Simulation summary

PBE+D3 gives rock-salt CdSe an average volume per atom of 23.0 A^3/atom. When CdSe (P63mc) is measured, the volume is 28.05 Å³/atom (diffraction).